{"formula": "ZnGaSnBi2Sb", "sg": "Imm2", "xc": "DFT (PBEsol)", "calculated band gap [eV]": 0.00}
{"formula": "Zr6Ti4CuAg", "sg": "I4/mmm", "xc": "hybrid DFT (HSE06)", "volume [Å³/atom]": 19.9}
{"formula": "Si7C", "sg": "P-4m2", "case": "at p = 15 GPa", "xc": "Tersoff (force field)", "remark": "doubtful: it relaxed to a cell whose proportions differ from the given one's by over 8%", "volume [Å³/atom]": 15.4}
{"formula": "RhNi3", "sg": "I4/mmm", "xc": "DFT (PBEsol)", "volume [Å³/atom]": 11.3}
{"formula": "MnCuAl", "sg": "P4/nmm", "xc": "MACE-MPA-0 (machine-learned potential)", "elastic constant C44 [GPa]": 123.9, "Poisson's ratio (Hill average)": 0.303, "longitudinal speed of sound in a polycrystal [km/s]": 6.074, "transverse speed of sound in a polycrystal [km/s]": 3.228, "elastic Debye temperature [K]": 468.2}
{"formula": "BaAg2GeS2Te2", "sg": "C2", "xc": "DFT-LDA", "energy of formation [eV/atom]": -0.63}
{"formula": "Hf2SnS4Se2", "sg": "Cm", "xc": "DFT-LDA", "volume [Å³/atom]": 22.4}
{"formula": "HgZnS2", "sg": "Pmc21", "xc": "DFT (PBEsol)", "mean electron mass [m_e]": 0.08}
{"formula": "HfTaC2", "sg": "Pmmn", "xc": "DFT (PBEsol)", "elastic Debye temperature [K]": 572.6}
{"formula": "ordered In0.5Al0.5BP2", "sg": "Pmm2", "case": "at p = 5 GPa", "xc": "DFT (PBEsol)", "volume [Å³/atom]": 15.9}
{"formula": "Ti2GaN", "sg": "R-3m", "case": "+1.5% shear deformation between [1-100] and [0001]", "xc": "DFT-LDA", "density of states within about 0.2 eV of the Fermi level [states/eV per atom]": 0.406, "mean Fermi velocity [10⁵ m/s]": 3.376, "energy relative to the unstrained cell [meV/atom]": 0.971, "shear stress [GPa]": 1.686}
{"formula": "L12 VPd3", "case": "(111)-plane biaxial strain: +2.4%, cell clamped out of plane", "xc": "DFT (r2SCAN)", "remark": "not the ground state", "net moment [μB/atom]": 0.42}
{"formula": "ordered Hf0.5Ti0.5Te2", "sg": "P2/m", "case": "at p = 3 GPa", "xc": "r²SCAN+rVV10", "calculated band gap [eV]": 0.00}
{"formula": "TaNiSi", "sg": "F-43m", "case": "-2% biaxial strain in the (001) plane", "xc": "PBEsol+DMFT", "largest lasting moment of a d shell in the paramagnet [μB]": 0.046, "largest instantaneous moment of a d shell [μB]": 1.032, "mass enhancement of the quasiparticles": 1.055}
{"formula": "Bi3AsS2Se4", "sg": "Cm", "xc": "rVV10", "remark": "doubtful: the gap is so narrow that the bands may be inverted", "hole mass (harmonic mean over directions) [m_e]": 0.348}
{"formula": "Ba2SrSiCl2", "sg": "Immm", "xc": "DFT-LDA", "energy of formation [eV/atom]": -1.57}
{"formula": "ScZrCu6", "sg": "P4/mmm", "xc": "r²SCAN+SOC", "density of states within about 0.2 eV of the Fermi level [states/eV per atom]": 0.798}
{"formula": "MnFe2Ni3", "sg": "P4/mmm", "xc": "vdW-DF-C09", "remark": "doubtful: it includes the strain energy of another functional's geometry", "energy of formation [eV/atom]": 0.08}
{"formula": "alpha-W", "measured": "plasma energy 7 eV (infrared surface-wave interferometry); W (Im-3m): product of resistivity and mean free path 10.1 10⁻¹⁶ Ω m² (film, by Fuchs' model, Fuchs-Sondheimer fit of resistivity against thickness)", "xc": "rev-vdW-DF2", "density of states within about 0.4 eV of the Fermi level [states/eV per atom]": 0.494, "Drude plasma energy (mean over directions) [eV]": 7.747, "resistivity times mean free path, ρλ (mean over directions) [10⁻¹⁶ Ω m²]": 8.035}
{"formula": "Ba2CaSeO6", "sg": "Fm-3m", "xc": "PBEsol+D3(BJ)", "energy of formation [eV/atom]": -2.37}
{"formula": "ordered PbS0.5Se0.5", "sg": "R-3m", "measured": "PbS0.5Se0.5 (alloy, Fm-3m): band gap 0.33 eV (300 K)", "xc": "SCAN+rVV10", "calculated band gap [eV]": 0.52}
{"formula": "r-BN", "case": "at p = 1.5 GPa", "xc": "r²SCAN+rVV10", "change in volume [%]": -3.273}
{"formula": "HfS", "sg": "P63/mmc", "xc": "DFT (r2SCAN)", "energy of formation [eV/atom]": -1.57}
{"formula": "Ga2GeS", "sg": "I-42d", "xc": "HISS", "mean electron mass [m_e]": 0.11}